{"compound": "InPS4", "space_group": "I-4", "method": "r2SCAN+rVV10", "V/N [A^3/atom]": 24.0, "experiment": "volume 23.87 Å³/atom (diffraction)"}
{"compound": "CuKS4TiZn", "space_group": "Ama2", "method": "r²SCAN", "V/N [A^3/atom]": 23.8}
{"compound": "SrCa3SnSi", "space_group": "R-3m", "method": "HSE06", "V/N [A^3/atom]": 35.0}
{"compound": "HfSn2", "space_group": "Fddd", "method": "r2SCAN+rVV10", "V/N [A^3/atom]": 22.1}
{"compound": "NiP4Pd", "space_group": "P21/c", "method": "r2SCAN+rVV10", "V/N [A^3/atom]": 14.5}
{"compound": "GaLu3N", "space_group": "Pm-3m", "method": "r²SCAN", "V/N [A^3/atom]": 19.4}
{"compound": "Ni2W(CN)8", "space_group": "I4/mcm", "method": "r²SCAN", "V/N [A^3/atom]": 19.6}
{"compound": "FeMo2O4", "space_group": "I41/amd", "method": "r2SCAN+U", "V/N [A^3/atom]": 12.2}
{"compound": "RbAg2VSe3S", "space_group": "C2", "method": "r²SCAN", "V/N [A^3/atom]": 27.5}
{"compound": "WSb2O6", "space_group": "P1", "method": "r2SCANh", "V/N [A^3/atom]": 14.2, "experiment": "WSb2O6 (P-1): volume 14.04 Å³/atom (295 K, diffraction)"}
{"compound": "BiNaS2Y2", "space_group": "P-3m1", "method": "r²SCAN", "V/N [A^3/atom]": 25.7}
{"compound": "Be2Se3", "space_group": "Cm", "system": "non-spin-polarized", "method": "r2SCAN+rVV10", "V/N [A^3/atom]": 19.6}
{"compound": "Cs2Nb5O8", "space_group": "P4/mmm", "method": "r²SCAN", "V/N [A^3/atom]": 15.5}
{"compound": "AsGe8Sb2Te5Zr8", "space_group": "P4mm", "method": "r²SCAN", "V/N [A^3/atom]": 21.3}
{"compound": "HgMgO2", "space_group": "R-3m", "method": "r2SCAN+rVV10", "V/N [A^3/atom]": 13.1}
{"compound": "As12EuISb11Te35", "space_group": "Cm", "method": "r2SCAN+rVV10", "V/N [A^3/atom]": 31.9}
{"compound": "Al2InSb3", "space_group": "P63mc", "method": "r2SCAN+rVV10", "V/N [A^3/atom]": 30.9}
{"compound": "GaInS3", "space_group": "P61", "method": "r²SCAN", "V/N [A^3/atom]": 23.9}
{"compound": "GeRhSc", "space_group": "Pnma", "method": "r²SCAN", "V/N [A^3/atom]": 16.6}
{"compound": "Be2MgN2", "space_group": "P-3m1", "method": "r²SCAN", "V/N [A^3/atom]": 7.6, "experiment": "volume 7.70 Å³/atom (diffraction)"}
{"compound": "AlInMgSb4Sn", "space_group": "I-4", "system": "non-spin-polarized", "method": "r2SCAN+rVV10", "V/N [A^3/atom]": 33.0}
{"compound": "AsIn3Rh6S4", "space_group": "P2", "method": "HSE06", "V/N [A^3/atom]": 17.3}
{"compound": "OsPdRe3Ti5", "space_group": "P4/mmm", "method": "r²SCAN", "V/N [A^3/atom]": 15.0}
{"compound": "Na11LiNb4O15(O2)", "space_group": "Cm", "method": "HSE06", "V/N [A^3/atom]": 12.2}
{"compound": "Al2LiRh", "space_group": "Fm-3m", "method": "r²SCAN", "V/N [A^3/atom]": 13.4, "experiment": "volume 13.35 Å³/atom (diffraction)"}
{"compound": "Ga6K22Te7", "space_group": "Fm-3m", "method": "r²SCAN", "V/N [A^3/atom]": 40.3}
{"compound": "InO14P2Sb3", "space_group": "R-3m", "method": "rev-vdW-DF2", "V/N [A^3/atom]": 13.4}